How well do first-principles methods describe C26H16N2S2 (P-1)?

Volume. Calculations give 9.81 Å³/atom with r2SCAN+rVV10. Measurements give 10.41 Å³/atom (293 K, diffraction).